Compound, Space group, System, experiment, Method, Remark, Result
vanadium iron arsenide (VFeAs2), "Pmc2_1, No. 26", -, -, r2SCAN, -, formation energy -0.3 eV per atom
S7SeSn3V, "P3m1, No. 156", -, -, rVV10, -, volume 23 Å³ per atom
MoS2Se2W, "P-6m2, No. 187", -, -, GFN1-xTB (tight binding), doubtful: it relaxed to a cell whose proportions differ from the given one's by over 8%, lowest optical phonon at the zone centre (negative if imaginary) 24.48 cm⁻¹
Br5K2STa, "I4mm, No. 107", -, -, CAM-B3LYP, -, computed band gap 5.7 eV
Ag2CuPO4, P1, -1.6% uniaxial strain along [001], -, HSE06, -, electron effective mass 0.62 electron masses
calcium nickel selenide (Ca4NiSe6), "R-3c, No. 167", -, -, PBEsol, -, bulk modulus 41 GPa
C8H26Al2N4, "P-1, No. 2", at 4.5 GPa, -, HSE06+D3, -, lattice constant a 5.627 Å; lattice constant b 6.345 Å; lattice constant c 8.103 Å; density 1.441 g/cm³; mean distance to the nearest neighbour 1.174 Å; shortest distance from H to its first shell of neighbours 1.087 Å
Ag2GeS3, "Cmc2_1, No. 36", uniaxial strain ∥ [010]: -2.4%, -, SOGGA, -, "energy relative to the unstrained cell 1.825 meV/atom; uniaxial stress, positive in tension -1.107 GPa"
Ti3Ag3Au intermetallic, "Cmcm, No. 63", "Cmcm-type order, 56% pairs of dissimilar atoms", -, PBEsol, -, density of states within about 0.4 eV of the Fermi level 0.667 states/eV per atom; spin polarisation near the Fermi level 8.03 %; largest spin moment on one atom 0.310 μB
NbSSe, "Pm, No. 6", -, -, rev-vdW-DF2, -, formation energy -1.0 eV per atom
BaSrAgAs, F-43m, -, -, r2SCAN, -, hole mass (harmonic mean over directions) 0.227 m_e; median energy of the optical transitions 1.244 eV
Li3Mg, Fm-3m, -, -, WC, -, volume 20 Å³ per atom
V5Cr4, I4/mmm, -, -, SevenNet-0 (machine-learned potential), without LO-TO splitting, highest zone-center phonon 248 cm⁻¹
Ti3Ge, Pm-3n, -, -, PBEsol+DMFT, -, largest lasting moment of a d shell in the paramagnet 0.286 μB; largest instantaneous moment of a d shell 1.670 μB; mass enhancement of the quasiparticles 1.293
PdRuF6, P3, -, -, PBEsol, -, volume 13 Å³ per atom
BeMg3S2Se2, "R3m, No. 160", "under biaxial strain of -2.25% in the (10-10) plane, other dimensions fixed", -, TASK, doubtful, electron effective mass 0.42 electron masses
V2Au3Zn, P4/mmm, -, -, WC, not the ground state; doubtful: it includes the strain energy of another functional's geometry, formation energy 0.0 eV per atom
orthorhombic BaO3Ti, -, "+3% shear, axes [010] and [100]", "unstrained BaO3Ti (tetragonal, P4mm): smallest direct gap 3.05 eV (single crystal, 298 K, from k^2 extrapolation, optical absorption edge)", mTASK, -, computed smallest direct gap 3.834 eV
C4H10Se, "P2_1, No. 4", at 3 GPa, -, rVV10, -, lowest optical phonon at the zone centre (negative if imaginary) 46.30 cm⁻¹
Cd6S2SeTe3, Cm, "+2% biaxial strain in the (001) plane, other dimensions held", -, PBEsol, -, computed smallest direct gap 0.263 eV
CaNi3Sn4O12, Im-3, -, -, PBE+U, -, lattice constant a 7.791 Å
magnesium silver scandium selenide (MgAgScSe3), "Cm, No. 8", -, -, PBEsol, doubtful, hole mass (harmonic mean over directions) 1.329 m_e
strontium platinum bromide (SrPtBr6), "R-3, No. 148", -, -, PBEsol, -, static dielectric constant 9
Bi2GeTe4, "R-3m, No. 166", ε_biax = +2% in the (10-10) plane, unstrained Bi2GeTe4 (R-3m): band gap 0.2 eV, HSE06, -, computed smallest direct gap 1.156 eV; hole mass (harmonic mean over directions) 0.305 m_e
LiScRhPt intermetallic, "F-43m, No. 216", in the MgScRhPt lattice, -, r2SCAN, -, density of states within about 0.2 eV of the Fermi level 0.324 states/eV per atom; mean Fermi velocity 8.046 10⁵ m/s; shear modulus (Hill average) 35.71 GPa; Young's modulus (Hill average) 95.11 GPa; elastic constant C11 126.0 GPa; elastic constant C12 78.41 GPa
Cd2MgSSe2, "P-3m1, No. 164", -, -, HSE12s, -, onset of strong absorption (10 per μm) 3.464 eV; reflectance at 589 nm 23.22 %; refractive index at 589 nm 2.860; extinction coefficient at 589 nm 0.002; refractive index at 193 nm 1.926; extinction coefficient at 193 nm 2.108
Mg3Hg3Se4Te2, P3m1, at 3 GPa, -, SG4, -, volume 28 Å³ per atom
gold boride (Au4B), "R-3m, No. 166", -, -, SCAN, -, density of states within about 0.2 eV of the Fermi level 0.317 states/eV per atom
C12H8N2O4, "P-1, No. 2", -, -, r2SCAN+D3(BJ), doubtful, hole mass (harmonic mean over directions) 4.924 m_e
Pd2AuTl intermetallic, "Fm-3m, No. 225", -, -, LDA, -, density of states within about 0.4 eV of the Fermi level 0.424 states/eV per atom
MnNi5Ga4 intermetallic, "P4/mmm, No. 123", -, -, HSE06, -, density of states within about 0.2 eV of the Fermi level 0.267 states/eV per atom; spin polarisation near the Fermi level -15.29 %; largest spin moment on one atom 4.209 μB
barium nickel germanide (BaNiGe3), "I4mm, No. 107", -, -, MACE-MPA-0 (machine-learned potential), -, volume 21 Å³ per atom